Compound; Symmetry; Case; Method; V/N [A^3/atom]; observed
TiNiCo2; P4/mmm; at 5 GPa; DFT-PBEsol; 10.9; -
Ag2Co2TeO6; C2/m; -; DFT-r2SCAN; 13.8; -
Sr₂Pd₄As₃Bi; P4̄m2; -; PET-MAD-S 1.6 (machine-learned potential); 21.2; -
GeZnO₂; P4mm; -; DFT (LDA); 14.0; -
NaSrHfNbO₆; F4̄3m; ε_biax = +1% in the (001) plane; DFT-PBEsol; 13.2; -
InB₂NAsP; Pm; -; SevenNet-0 (machine-learned potential); 14.1; -
C₁₄H₄S₁₂; P2₁; uniaxial strain ∥ [100]: -1.6%; r²SCAN+D4; 15.8; unstrained C14H4S12 (P21): volume 16.21 Å³/atom (210 K, diffraction)
thiourea (CH₄N₂S) phase VI; -; under 2 GPa; PET-OMat-S+D3(BJ) (machine-learned potential); 9.2; -
SnGeSi; P3̄m1; -; DFT-PBEsol; 25.4; -
MgCu₂SiSSe₃; P1; P1 ordering, 50% unlike pairs; DFT-PBEsol; 20.7; -
SnBiTe₃; P2₁/m; -; rev-vdW-DF2; 34.5; -
AuSbO₂; R3̄m; -; MS0; 16.2; -